First-principles data

tetragonal titanium hydride by r²SCAN, Reuss's bound at 300 K -> Reuss bulk modulus at 300 K by r2SCAN 130 GPa; vs lab value: bulk modulus = 142 GPa (powder, synchrotron X-ray diffraction to 90 GPa)
LiSn3 [R-3m, rhombohedral] by r²SCAN, Reuss's bound at 300 K -> Reuss bulk modulus at 300 K by r2SCAN 35.1 GPa
K3LuSi2O6(OH)2 [P-1, triclinic] by r²SCAN, Reuss's bound at 300 K -> Reuss bulk modulus at 300 K by r2SCAN 56.3 GPa
Li5NdB16O28 [P1, triclinic] by r²SCAN, Reuss's bound at 300 K -> Reuss bulk modulus at 300 K by r2SCAN 45.5 GPa
SrBrCl [P-62m, hexagonal] by r²SCAN, Reuss's bound at 300 K -> Reuss bulk modulus at 300 K by r2SCAN 35 GPa
full-Heusler TmNi2Sn by r²SCAN, Reuss's bound at 300 K -> Reuss bulk modulus at 300 K by r2SCAN 121.4 GPa
Ti3Mo2Si3C [P63/mcm, hexagonal] by r²SCAN, Reuss's bound at 300 K -> Reuss bulk modulus at 300 K by r2SCAN 195.5 GPa
monoclinic samarium niobate by r²SCAN, Reuss's bound at 300 K -> Reuss bulk modulus at 300 K by r2SCAN 118.4 GPa
Cu3Au-type TiPt3 by r²SCAN, Reuss's bound at 300 K -> Reuss bulk modulus at 300 K by r2SCAN 247.8 GPa
Zr3Nb6Ge2C7 [R-3m, rhombohedral] by r²SCAN, Reuss's bound at 300 K -> Reuss bulk modulus at 300 K by r2SCAN 220.5 GPa
Fe4ZnB4 [Immm] by r²SCAN, Reuss's bound at 300 K -> Reuss bulk modulus at 300 K by r2SCAN 204.6 GPa
LaTaO4 (lanthanum tantalate) [C2/c, monoclinic] by r²SCAN, Reuss's bound at 300 K -> Reuss bulk modulus at 300 K by r2SCAN 124 GPa
MgNi3B2 [P6222, hexagonal] by r²SCAN, Reuss's bound at 300 K -> Reuss bulk modulus at 300 K by r2SCAN 197 GPa
wurtzite boron phosphide by r²SCAN, Reuss's bound at 300 K -> Reuss bulk modulus at 300 K by r2SCAN 165 GPa; vs lab value: BP (zinc blende, F-43m): bulk modulus = 173 GPa (elastic measurements)
LuCrB4 [Pbam, orthorhombic] by r²SCAN, Reuss's bound at 300 K -> Reuss bulk modulus at 300 K by r2SCAN 201.3 GPa
monoclinic aluminum niobate [C2/m, monoclinic] by r²SCAN, Reuss's bound at 300 K -> Reuss bulk modulus at 300 K by r2SCAN 187 GPa
Heusler Ru2TiSn [Fm-3m] by r²SCAN, Reuss's bound at 300 K -> Reuss bulk modulus at 300 K by r2SCAN 219 GPa
CaBe2P2 [P-3m1, trigonal] by r²SCAN, Reuss's bound at 300 K -> Reuss bulk modulus at 300 K by r2SCAN 81 GPa
CaGeN2 [I-42d, tetragonal] by r²SCAN, Reuss's bound at 300 K -> Reuss bulk modulus at 300 K by r2SCAN 106.1 GPa
CaBe2Ge2-type PrNi2As2 by r²SCAN, Reuss's bound at 300 K -> Reuss bulk modulus at 300 K by r2SCAN 119.9 GPa
Na24BeTe7F12 [P-43m] by r²SCAN, Reuss's bound at 300 K -> Reuss bulk modulus at 300 K by r2SCAN 30.5 GPa
NiSi2P3 [Imm2, orthorhombic] by r²SCAN, Reuss's bound at 300 K -> Reuss bulk modulus at 300 K by r2SCAN 112 GPa
MoAsP [Cmc21, orthorhombic] by r²SCAN, Reuss's bound at 300 K -> Reuss bulk modulus at 300 K by r2SCAN 162 GPa
MoP3 [Pnma, orthorhombic] by r²SCAN, Reuss's bound at 300 K -> Reuss bulk modulus at 300 K by r2SCAN 142.6 GPa
Ca2MgNi3N3 [P-62m, hexagonal] by r²SCAN, Reuss's bound at 300 K -> Reuss bulk modulus at 300 K by r2SCAN 79.4 GPa
Li3In [Fm-3m, cubic] by r²SCAN, Reuss's bound at 300 K -> Reuss bulk modulus at 300 K by r2SCAN 22.5 GPa
Th2Os3Al9 [Cmcm, orthorhombic] by r²SCAN, Reuss's bound at 300 K -> Reuss bulk modulus at 300 K by r2SCAN 139.1 GPa
SrSiF6 (strontium hexafluorosilicate) [R-3m, rhombohedral] by r²SCAN, Reuss's bound at 300 K -> Reuss bulk modulus at 300 K by r2SCAN 62 GPa
B32 NaIn by r²SCAN, Reuss's bound at 300 K -> Reuss bulk modulus at 300 K by r2SCAN 24.7 GPa
MgTi2CN2 [P-3m1] by r²SCAN, Reuss's bound at 300 K -> Reuss bulk modulus at 300 K by r2SCAN 218.6 GPa
WC-type molybdenum phosphide by r²SCAN, Reuss's bound at 300 K -> Reuss bulk modulus at 300 K by r2SCAN 219 GPa; vs lab value: bulk modulus = 213 GPa (WC-type hexagonal, powder, 300 K, high-pressure synchrotron XRD)
Mg2Co5SiB2 [P4/mbm] by r²SCAN, Reuss's bound at 300 K -> Reuss bulk modulus at 300 K by r2SCAN 198.7 GPa